1. HfTi$_{2}$V$_{2}$N$_{5}$ (R3m, rhombohedral), +1.6% (0001) biaxial strain: rev-vdW-DF2 density of states within about 0.2 eV of the Fermi energy 0.641 states/eV per atom
2. Hf$_{4}$AuAgAl$_{6}$ (C2/m, monoclinic), +1% (001) biaxial strain: MACE-MPA-0 (machine-learned potential) energy difference ΔE with respect to the unstrained lattice 2.982 meV/atom, average in-plane stress (σ$_{xx}$ + σ$_{yy}$)/2 (tensile > 0) 2.667 GPa
3. Sn$_{5}$S$_{3}$Se$_{7}$ (P3m1, trigonal), under biaxial strain of +3% in the (0001) plane, other dimensions fixed: rev-vdW-DF2 calculated minimum direct band gap 0.370 eV
4. FeCl2 (C2/m), +3% biaxial strain in the (001) plane: rev-vdW-DF2 (remark: not the ground state) largest local magnetic moment (spin contribution) 3.464 μ_B, energy difference ΔE with respect to the unstrained lattice 8.964 meV/atom, average in-plane stress (σ$_{xx}$ + σ$_{yy}$)/2 (tensile > 0) 2.358 GPa [experimental value: unstrained FeCl2 (R-3m): ordered moment = 4.5 μB (for Fe, neutron diffraction)]
5. AsTe (Fm-3m, cubic), +0.5% (001) biaxial strain: PBEsol (remark: without LO-TO splitting) maximum zone-center phonon frequency (no LO-TO splitting) 150 1/cm
6. SnSi$_{3}$C$_{2}$Ge$_{2}$ (P3m1, trigonal): GFN1-xTB (tight binding) density of states within about 0.2 eV of the Fermi energy 0.223 states/eV per atom
7. InAgSe (P4/mmm, tetragonal): SevenNet-l3i5 (machine-learned potential) lowest zone-center optical phonon frequency (negative if imaginary) -36.20 1/cm
8. Cu4O3 (I41/amd): r2SCAN density of states within about 0.4 eV of the Fermi energy 0.238 states/eV per atom, spin polarisation near the Fermi level -8.52 %, largest local magnetic moment (spin contribution) 0.557 μ_B [experimental value: ordered moment = 0.46 μB (single crystal, for Cu, single-crystal neutron diffraction)]
9. HfNbV$_{2}$O$_{8}$ (P2/m, monoclinic), +3% (001) biaxial strain: LDA lattice constant a 4.749 angstrom, lattice parameter b 3.101 angstrom, c lattice constant 8.861 angstrom, ρ$_{calc}$ 6.378 g/cm³, mean distance to the closest neighbouring atom 1.952 angstrom, shortest bond length from Hf to its first coordination sphere 2.047 angstrom
10. Ba$_{3}$Ti$_{2}$SnO$_{9}$ (Cmmm, orthorhombic), shear strain of +2.25% between the [010] and [100] directions: rigid-ion Morse (force field) energy difference ΔE with respect to the unstrained lattice 1.181 meV/atom, τ 1.274 GPa
11. ScInN$_{2}$ (P4/mmm, tetragonal): GW (G0W0 from PBE) calculated band-gap energy 0.9 eV
12. Pb$_{2}$FeNbO$_{6}$ (P4/mmm, tetragonal): PBEsol density of states within about 0.2 eV of the Fermi energy 0.320 states/eV per atom, spin polarisation near the Fermi level -48.92 %, largest local magnetic moment (spin contribution) 2.932 μ_B [experimental value: PbFe0.5Nb0.5O3 (alloy, rhombohedral perovskite, R3): ordered moment = 0.8 μB (polycrystal, for Fe, 77 K, neutron diffraction)]
13. TiVO$_{4}$ (I-4m2, tetragonal), ε_[001] = -2.4%, uniaxial: MACE-MPA-0 (machine-learned potential) energy difference ΔE with respect to the unstrained lattice 2.270 meV/atom, uniaxial stress (+ tensile, − compressive) -2.619 GPa
14. HfTi$_{3}$O$_{8}$ (Cm, monoclinic), -0.5% (100) biaxial strain: MACE-MPA-0+D3(BJ) (machine-learned potential) energy difference ΔE with respect to the unstrained lattice 0.476 meV/atom, average in-plane stress (σ$_{xx}$ + σ$_{yy}$)/2 (tensile > 0) -1.204 GPa
15. Ge$_{3}$CO$_{8}$ (C2, monoclinic), with the lattice vectors of Si$_{3}$CO$_{8}$: LDA calculated minimum direct band gap 3.335 eV
16. KLuZr$_{2}$O$_{6}$ (Pmm2, orthorhombic): SCAN formation enthalpy -3.4 eV/atom